DFT results

r²SCAN + spin-orbit coupling predicts that CrRh4Zn3 (space group P4/mmm) has a MAE density of -0.14 MJ/m³ and a MAE of -0.090 meV per magnetic atom.
r²SCAN+U gives TaVP₃O₁₂ (space group R3c) a ∂E_g/∂p of 19.3 meV/GPa, a calculated ∂E_g/∂(ln V) of -1.29 eV, a calculated volume deformation potential of the minimum direct band gap of -1.29 eV, a log-log slope of magnetic moment versus volume of 0.18 and a bulk modulus of 67.0 GPa.
r²SCAN+rVV10 gives the cesium calcium protactinium sulfide Cs₃Ca₂PaS₆ (space group C2/m) an effective electron mass at 5° to the a* axis of 46 m0 and an electron effective mass m_e* along the b direction of 50 m0.
r²SCAN+rVV10 gives K2CaMgSb2 (space group P-4m2) a Ca–Sb nearest-neighbor distance of 3.04 Å, a Mg–Sb nearest-neighbor distance of 3.04 Å and a K–Sb nearest-neighbor distance of 3.58 Å.
r²SCAN+rVV10 predicts that NbIrS4 (space group Pmn21) has a mean net atomic charge of Ir from Bader analysis of 0.46 e, a mean net atomic charge of Nb from Bader analysis of 1.95 e and a mean net atomic charge of S from Bader analysis of -0.60 e.
r²SCAN shifted to the HSE06 gap predicts that Cu₂BiLaO₂Te₂ (space group P4mm) has a static index of refraction (electronic only) of 3.45, an electronic part of the relative permittivity (ε_el) of 11.9, an optical constant n at 589 nm of 3.74, a static electronic birefringence of 0.294, an optical birefringence at 589 nm of 0.127 and an optical absorption edge at 1 μm⁻¹ (direct transitions only) of 0.73 eV.
r2SCAN meta-GGA gives Fe₂Zr₂Si₂C (space group C2/m) a compression modulus of 168 GPa.
r2SCAN meta-GGA predicts that intermetallic Y₄Pd₁₅Bi (space group P4/mmm) has a DOS at E_F with SOC of 0.24 per eV per atom.
r2SCAN meta-GGA gives NaCmNb4O12 (space group I4/mmm) a mean net atomic charge of Na from Bader analysis of 0.91 e, a mean net atomic charge of curium from Bader analysis of 2.21 e, a mean net atomic charge of Nb from Bader analysis of 2.94 e and a mean net atomic charge of O from Bader analysis of -1.24 e.
r2SCAN meta-GGA gives intermetallic Sr₂AgIn₃Sn₄ (space group P4̄m2) a position of the reflectivity dip of 520 nm and a dip reflectance of 55 %.
r2SCAN meta-GGA gives the thallium nickel neptunium sulfide TlNiNpS₃ (space group P2₁/m) a Tl 6s PDOS at E_F (states/eV/Tl atom) of 0.004, a Tl 6p PDOS at E_F (states/eV/Tl atom) of 0.026, a Ni 3d PDOS at E_F (states/eV/Ni atom) of 0.46, a Np 6d PDOS at E_F (states/eV/Np atom) of 0.033, a Np 5f PDOS at E_F (states/eV/Np atom) of 0.48 and a S 3p PDOS at E_F (states/eV/S atom) of 0.055.
r2SCAN meta-GGA predicts that MnHC₂O₃ (space group P2₁/c) has a mean atomic spin moment of manganese including its induced spin density of 5 μ_B.
r2SCAN meta-GGA gives potassium metasilicate (K₂SiO₃) (space group P2₁/c) an electron effective mass m_n* (density of states) of 0.51 m0, an effective density of states for electrons at T = 300 K of 9.2e+18 cm^-3, an energy separation between the two lowest conduction bands of 0.56 eV, a DOS effective mass m*_DOS (holes) of 25 m0, an effective density of states in the valence band at 300 K of 3.2e+21 cm^-3 and an energy separation between the two highest valence bands of 0.00 eV.
r2SCAN meta-GGA predicts that the lanthanum platinum silicide La₃Pt₃Si₇ (space group Amm2) has an occupation n_3p per Si atom of 2.7 and a centroid of the occupied Si 3p PDOS (E_F = 0) of -3.82 eV.
r2SCAN meta-GGA gives intermetallic PdAu₁₅ (space group P6̄m2) a 11 component of the elastic stiffness tensor in Voigt notation of 197 GPa, a 12 component of the elastic stiffness tensor in Voigt notation of 152 GPa, a 13 component of the elastic stiffness tensor in Voigt notation of 125 GPa, a 33 component of the elastic stiffness tensor in Voigt notation of 193 GPa and a 44 component of the elastic stiffness tensor in Voigt notation of 18.4 GPa.
r²SCAN+rVV10 gives the silver cadmium gallium telluride AgCd₂GaTe₄ (space group I4̄2m) an occupation n_4p per Ga atom of 1.9, an occupation n_5s per Te atom of 1.8, a barycentre of the filled part of the Te 5s band referenced to the valence band edge E_v of -11.12 eV, an occupation n_5p per Te atom of 4.7 and a barycentre of the filled part of the Te 5p band referenced to the valence band edge E_v of -2.40 eV.
r²SCAN+rVV10 predicts that Y₅PTe₅ (space group C2/m) has a compression modulus of 57 GPa.
r²SCAN+U predicts that nickel metasilicate (NiSiO₃) (space group C2/c) has a T_N of 16 K, a mean-field ordering temperature of 38 K and a Curie–Weiss temperature of 28 K.
r2SCAN meta-GGA gives Mg₄Ba₂Ge₃Si (space group P4̄m2) a V_zz(Ba) of 3.06 ×10²¹ V/m², a η_Q(Ba) of 0.10, a Ba NQCC (absolute value) of 17.4 MHz, a highest Ba NQR frequency of 8.74 MHz, a V_zz(Si) of -7.02 ×10²¹ V/m² and a η_Q(Si) of 0.00.
r2SCAN meta-GGA predicts that CsMnSe₂O₈ (space group C2/m) has a formation enthalpy of -1.23 eV/atom.
r2SCAN meta-GGA gives EuLi₂SiO₄ (space group P3₁21) a modulus of rigidity of 61.2 GPa, a modulus of elasticity in tension of 152 GPa, a Poisson's coefficient ν of 0.24, a density ρ of 4.77 g/cm^3, a bulk modulus of 97.7 GPa and a universal elastic anisotropy index of 0.11.
HSE06 hybrid DFT gives tritellurium dichloride (Te₃Cl₂) (space group P2₁/c) a calculated E_g^dir of 1.97 eV, a calculated band gap including spin-orbit coupling of 1.83 eV and a calculated spin-orbit-corrected direct band-gap energy of 1.86 eV. Measurements on it find an optical gap of 1.3 eV (powder, diffuse reflectance) and an optical gap of 1.52 eV (single crystal, 300 K, allowed transition, optical absorption).
r2SCAN meta-GGA predicts that Yb2Tl (space group Pnma) has a width of the hyperbolic region of 0.00 eV and an average imaginary part of the interband relative permittivity (800–2500 nm) of 31.
r²SCAN+U predicts that the lithium chromium vanadium oxide Li₂CrVO₄ (space group C2/m) has an effective electron mass at 15° to the c direction of 2.0 m0, an electron effective mass m_e* along the b direction of 4.2 m0 and an effective electron mass at 15° to the a* axis of 8.3 m0.
r²SCAN + spin-orbit coupling predicts that the strontium manganese tantalum oxide Sr₃Mn₂TaO₉ (space group P3̄m1) has an orbital magnetic moment of manganese with spins along [0.50 1 0.52] of -0.024 μ_B and an orbital magnetic moment of manganese with spins along [0.50 1 −0.96] of -0.012 μ_B.
r2SCAN meta-GGA gives the yttrium chromium boride YCrB₄ (space group Pbam) a total magnetic moment per atom of 0.00 μ_B/atom.
r2SCAN meta-GGA predicts that La2MnIr4Si3 (space group P-4m2) has a log-log slope of magnetic moment versus volume of 0.76 and a bulk modulus of 165 GPa.
r2SCAN meta-GGA gives TbCo6Ge6 (space group P6/mmm) a total magnetic moment μ_tot excluding 4f electrons of 0.00 μB per formula unit.
GW (G₀W₀@r²SCAN) predicts that TlBr (space group Cmcm) has a calculated band gap of 3.56 eV. In the lab, TlBr (Pm-3m) shows a band gap of 2.63 eV (single crystal, luminescence excitation spectra).
r2SCAN meta-GGA predicts that intermetallic HfCuZn₂ (space group Cmcm) has a position of the reflectivity dip of 480 nm and a dip reflectance of 42 %.
r²SCAN+U predicts that sodium hexachlorotitanate(III) (Na₃TiCl₆) (space group P2₁/c) has a m_e* of 7.80 m0.
r2SCAN meta-GGA predicts that Hf3MnRu4 (space group P4/mmm) has a total magnetic moment per atom of 0.00 μ_B/atom.